{"formula": "hexagonal CTa", "sg": "P63/mmc, #194", "experimental value": "CTa (Fm-3m): density 14.48 g/cm³ (theoretical density)", "xc": "r²SCAN", "cell length a [angstrom]": 3.702, "unit-cell edge length c [angstrom]": 4.408, "mass per unit volume [g cm⁻³]": 12.25, "mean NN distance [angstrom]": 2.137}
{"formula": "tetragonal MnPSr", "sg": "P4/nmm, #129", "case": "pressurized to 4.5 GPa", "xc": "PBEsol", "cell length a [angstrom]": 3.702, "unit-cell edge length c [angstrom]": 8.577, "mass per unit volume [g cm⁻³]": 4.902, "mean NN distance [angstrom]": 2.499, "min. Sr–1NN distance [angstrom]": 2.983, "maximum distance from Sr to its first-shell neighbors [angstrom]": 3.292}
{"formula": "PbSi7C3Ge5", "sg": "R3m", "case": "at 8 GPa", "xc": "r²SCAN", "cell length a [angstrom]": 3.604, "unit-cell edge length c [angstrom]": 71.73, "mass per unit volume [g cm⁻³]": 4.957, "mean NN distance [angstrom]": 2.101, "min. Si–1NN distance [angstrom]": 1.839, "maximum distance from Si to its first-shell neighbors [angstrom]": 2.321}
{"formula": "monoclinic ordered Cd0.5Hg0.25Zn0.25S", "sg": "Pm, #6", "case": "Pm site ordering, fraction of unlike pairs = 62%", "xc": "r²SCAN", "cell length a [angstrom]": 6.678, "lattice constant b [angstrom]": 4.063, "unit-cell edge length c [angstrom]": 7.085, "mass per unit volume [g cm⁻³]": 5.347, "mean NN distance [angstrom]": 2.446}
{"formula": "monoclinic Pb6STe5", "sg": "C2/m, #12", "case": "(010) in-plane biaxial strain of +2%", "xc": "r²SCAN", "cell length a [angstrom]": 24.12, "lattice constant b [angstrom]": 4.496, "unit-cell edge length c [angstrom]": 8.046, "mass per unit volume [g cm⁻³]": 7.724, "mean NN distance [angstrom]": 3.190, "min. S–1NN distance [angstrom]": 3.071}
{"formula": "Fe7Al2", "sg": "P-3m1", "case": "at 5 GPa", "xc": "PBEsol", "cell length a [angstrom]": 3.971, "unit-cell edge length c [angstrom]": 7.266, "mass per unit volume [g cm⁻³]": 7.445, "mean NN distance [angstrom]": 2.375, "min. Fe–1NN distance [angstrom]": 2.316, "maximum distance from Fe to its first-shell neighbors [angstrom]": 2.816}
{"formula": "triclinic C20H17N3O3", "sg": "P1, #1", "case": "pressurized to 0.5 GPa", "experimental value": "C20H17N3O3 (P1): a = 5.707, b = 8.886, c = 9.503 Å (single crystal, 293 K, single-crystal X-ray diffraction, on the paper's own axes)", "xc": "rVV10", "cell length a [angstrom]": 5.370, "lattice constant b [angstrom]": 8.840, "unit-cell edge length c [angstrom]": 9.232, "mass per unit volume [g cm⁻³]": 1.456, "mean NN distance [angstrom]": 1.146, "min. H–1NN distance [angstrom]": 1.063}
{"formula": "rhombohedral LaNiO3", "sg": "R-3c, #167", "experimental value": "a = 5.454, c = 13.106 Å (diffraction), density 7.212 g/cm³ (perovskite, from unit-cell volume)", "xc": "r²SCAN", "cell length a [angstrom]": 5.425, "unit-cell edge length c [angstrom]": 13.08, "mass per unit volume [g cm⁻³]": 7.337, "mean NN distance [angstrom]": 2.034, "min. O–1NN distance [angstrom]": 1.923, "maximum distance from O to its first-shell neighbors [angstrom]": 1.923}
{"formula": "α-quartz GeO2", "sg": "P3121", "case": "-3% uniaxial strain along [0001]", "experimental value": "unstrained GeO2 (α-quartz type, P3121): a = 4.987, c = 5.652 Å (299 K), density 4.228 g/cm³ (298 K)", "xc": "HSE06", "cell length a [angstrom]": 5.108, "unit-cell edge length c [angstrom]": 5.524, "mass per unit volume [g cm⁻³]": 4.176, "mean NN distance [angstrom]": 1.734, "min. O–1NN distance [angstrom]": 1.734, "maximum distance from O to its first-shell neighbors [angstrom]": 1.739}
{"formula": "orthorhombic As2SnZn", "sg": "Fdd2, #43", "experimental value": "As2SnZn (I-42d): density 5.533 g/cm³ (X-ray)", "xc": "r²SCAN", "cell length a [angstrom]": 8.294, "lattice constant b [angstrom]": 8.299, "unit-cell edge length c [angstrom]": 11.76, "mass per unit volume [g cm⁻³]": 5.482, "mean NN distance [angstrom]": 2.505}
{"formula": "rhombohedral GaInMgO4", "sg": "R3m, #160", "case": "(0001) in-plane biaxial strain of -0.8%", "xc": "r²SCAN", "cell length a [angstrom]": 3.316, "unit-cell edge length c [angstrom]": 25.46, "mass per unit volume [g cm⁻³]": 5.605, "mean NN distance [angstrom]": 1.981, "min. O–1NN distance [angstrom]": 1.916, "maximum distance from O to its first-shell neighbors [angstrom]": 2.184}
{"formula": "monoclinic AuBiO2", "sg": "C2/m, #12", "xc": "PBEsol", "cell length a [angstrom]": 12.05, "lattice constant b [angstrom]": 3.600, "unit-cell edge length c [angstrom]": 6.627, "mass per unit volume [g cm⁻³]": 10.27, "mean NN distance [angstrom]": 2.050, "cell angle beta (conventional cell) [°]": 99.69}